First-principles data

NaLa2(CO3)3F (P-6m2, hexagonal)
functional: r2SCAN
volume: 12.2 Å3/atom

lanthanum oxysulfate (I-42m, tetragonal)
functional: r2SCAN
volume: 14.9 Å3/atom

tetragonal sodium thioantimonate (P-421c, tetragonal)
functional: r2SCAN
volume: 23.3 Å3/atom
experimental value: volume 23.39 Å³/atom (diffraction)

PtTeCl (P21/c, monoclinic)
functional: r2SCAN+D4
volume: 25.8 Å3/atom

Ti2Nb7V (P4mm)
functional: PBE
volume: 17.5 Å3/atom

K2PdP2 (Cmcm, orthorhombic)
functional: r2SCAN+rVV10
volume: 25.7 Å3/atom
experimental value: volume 26.05 Å³/atom (diffraction)

cerium bromide (P63/m, hexagonal)
functional: r2SCAN+U
volume: 31.3 Å3/atom

MnNi3CuZn (C2, monoclinic)
functional: r2SCAN
volume: 11.6 Å3/atom

Fe8O11 (C2, monoclinic)
functional: r2SCAN+U
volume: 11.8 Å3/atom

NdNi2As2 (P4/nmm)
functional: PBE
volume: 16.9 Å3/atom
experimental value: volume 16.15 Å³/atom (diffraction)

SrAcMnFeO6 (F-43m)
functional: r2SCAN
volume: 11.8 Å3/atom

LiTlPdF6 (P312)
functional: r2SCAN
volume: 12.9 Å3/atom

manganese(II) bromide (C2/m, monoclinic)
functional: r2SCAN+rVV10
volume: 25.7 Å3/atom

Tl2SrO2F4 (Ccce, orthorhombic)
functional: PBE
volume: 15.4 Å3/atom

LaOsTcO6 (P-31c)
functional: r2SCAN
volume: 13.7 Å3/atom

TlFeO2 (Ima2)
functional: r2SCAN
volume: 16.1 Å3/atom

strontium magnesium molybdate (I4/m, tetragonal)
functional: r2SCAN
volume: 12.3 Å3/atom
experimental value: Sr2MgMoO6 (P-1): volume 12.27 Å³/atom (diffraction)

FeCo5Si2 (P4/mmm, tetragonal)
functional: r2SCAN
volume: 10.7 Å3/atom

δ-cesium lead iodide
functional: r2SCAN+rVV10
volume: 44.4 Å3/atom
experimental value: volume 47.46 Å³/atom (295 K, diffraction)

LiLu5Ti2O12 (P21/c)
functional: r2SCANh
volume: 11.3 Å3/atom

V3MoO6 (R3, rhombohedral)
functional: r2SCAN+U
volume: 10.6 Å3/atom

LiTaS2 (P21/m, monoclinic)
functional: r2SCAN
volume: 16.1 Å3/atom

Y2CuAs2 (P63/mmc)
functional: r2SCAN
volume: 21.0 Å3/atom

CsFeO3 (P-1, triclinic)
functional: r2SCAN+U
volume: 16.9 Å3/atom

Ra2CaI6 (P-62m)
functional: r2SCAN+rVV10
volume: 40.1 Å3/atom

gadolinium zirconate (Fd-3m, cubic)
functional: r2SCAN
volume: 13.4 Å3/atom

NaAcTe2 (Fm-3m)
functional: r2SCAN+rVV10
volume: 31.9 Å3/atom

barium nitride (P-3m1, trigonal)
functional: r2SCAN
volume: 30.8 Å3/atom

Fe13Ge3 (Pm-3m)
functional: r2SCAN
volume: 12.0 Å3/atom

Au2ZrAl (Fm-3m)
functional: r2SCAN
volume: 18.1 Å3/atom

BaTc2Sb2 (I4/mmm, tetragonal)
functional: r2SCAN+rVV10
volume: 25.4 Å3/atom

Ti4P7 (Pm, monoclinic)
functional: r2SCAN
volume: 15.0 Å3/atom